First-principles data

HfCuAl2 (space group P4/mmm), neutral Cu vacancy, 32-atom cell, from the pure elements
functional: SG4
remark: doubtful: it includes the strain energy of another functional's geometry
formation energy: 1.90 eV

1T-hafnium diselenide, In atom occupying a Hf lattice site (InHf), 5.56% In doping
functional: HSE06+D3(BJ)
theoretical widest gap near the Fermi level: 0.680 eV
theoretical gap between filled and empty levels: 0.000 eV
expt.: undoped HfSe2 (1T octahedral layered, P-3m1): band gap = 1.13 eV

Bi3SbGe2O10 (space group P1)
functional: r2SCAN
mean electron effective mass: 0.53 electron masses

TiV2Ru (space group F-43m), neutral vanadium antisite on the Ti site, 32-atom host supercell, chemical potentials taken from the elemental phases
functional: PET-OMAD-S (machine-learned potential)
formation energy: -0.04 eV

Ga2AlP3 (space group Cm), neutral Al monovacancy (VAl) (site 1 of 2), 36-atom supercell
functional: r2SCAN
mean outward shift of the defect site's first shell of neighbours: -0.024 Å
largest shift of a host atom: 0.036 Å

Ba2PI(11-20) (space group R-3m), film thickness 7.0 Å
functional: PBEsol
electron affinity: 2.23 eV

NaLi4NBr2(11-20) (space group R-3m), film thickness 9.5 Å
functional: LDA
theoretical smallest direct gap: 1.177 eV

Pt12HfIn7 (space group P3m1), well-separated dopants
functional: r2SCAN+D3(BJ)-ATM+SOC
density of states within about 0.4 eV of the Fermi level: 0.254 states/eV per atom

Hf5Ge3 (space group P63/mcm), Nb atom occupying a Hf lattice site (NbHf) (8-fold site), 1 out of 20
functional: HSE06
density of states within about 0.4 eV of the Fermi level: 0.377 states/eV per atom

Pd4CuIn(110) (space group C2/m), film thickness 10.4 Å
functional: HSE06
work function: 4.69 eV

Sr2Mg6Sn3(10-10) (space group P-62m), film thickness 14.9 Å
functional: vdW-DF2
density of states within about 0.2 eV of the Fermi level: 0.338 states/eV per atom

BaNiCu2(11-20) (space group R-3m), film thickness 6.2 Å
functional: r2SCAN+rVV10
surface energy: 1.16 J/m²